Simulation summary

Ni4Mo5TaRu6 (#42) by MACE-MPA-0 (machine-learned potential) → mean atomic volume 13.9 Å³/atom
RhLa2CaS4O2 (#2) by PBEsol → mean atomic volume 19.1 Å³/atom
La2PdPtGa4Al8 (I4/mmm) by r2SCAN → mean atomic volume 18.9 Å³/atom
La2Pd6B (P-3m1) by PBEsol → mean atomic volume 17.1 Å³/atom
Al6RhIrNb4 (#164) by PBEsol → mean atomic volume 15.2 Å³/atom
Sn2Sr3BaTe6 (#1) by HSE06 → mean atomic volume 37.6 Å³/atom
Ir4WMo3Zr4Hf4 (#215) by PET-MAD-S 1.6 (machine-learned potential) → mean atomic volume 17.8 Å³/atom
GaFe3 (#139) by r2SCAN (remark: doubtful: it relaxed to a cell whose proportions differ from the given one's by over 8%) → mean atomic volume 12.1 Å³/atom; vs experiment: GaFe3 (Pm-3m): volume = 12.45 Å³/atom (diffraction)